Fe2GeO4 (Fd-3m); HSE06; calculated minimum direct energy gap 2.15 eV; vs lab value: optical gap 2.3 eV (spinel, single crystal, approximate, optical absorption edge)
cubic Cd₄As₂I₃ (Pa-3); LDA; calculated minimum direct energy gap 1.39 eV
cubic strontium hexaboride (Pm-3m), using the HSE06-relaxed structure; QSGW; calculated minimum direct energy gap 0.97 eV; vs lab value: band gap 1.15 eV (cubic hexaboride, single crystal, ARPES)
CuHg(SeO3)2 (P21/c); rev-vdW-DF2; calculated minimum direct energy gap 0.83 eV
B1 sodium iodide; rev-vdW-DF2; calculated minimum direct energy gap 3.60 eV; vs lab value: band gap 6.0 eV
beta-lithium gallate; HSEsol; calculated minimum direct energy gap 5.11 eV; vs lab value: band gap 5.6 eV (orthorhombic)
Cs3Bi2Br9 (P-3m1), on the r2SCAN+rVV10 structure; G₀W₀@PBE; calculated minimum direct energy gap 3.92 eV; vs lab value: band gap 2.5 eV
MgTe2O5 (Pbcn); LDA; calculated minimum direct energy gap 2.29 eV